Computed values

When CsKSiF6 (F-43m) (uniaxially strained by +1.5% along [110], zero transverse strain) is calculated with DFT-PBEsol, the E_strained − E_unstrained is -0.151 meV/atom and the uniaxial stress (tension positive) is 0.381 GPa. When zinc-blende boron phosphide (-1% [111] uniaxial strain) is calculated with PBE+D3(BJ), the E_strained − E_unstrained is 1.578 meV/atom and the uniaxial stress (tension positive) is -4.329 GPa. When FeCoB (Cm) is calculated with MACE-MPA-0 (machine-learned potential), the Voigt–Reuss–Hill shear modulus is 142.1 GPa and the Hill Young's modulus EH is 354.5 GPa. When B2 PtTi (Pm-3m) is calculated with DFT-PBEsol, the V/N is 15.5 Å^3/atom. When it is measured, the volume is 16.26 Å³/atom (diffraction).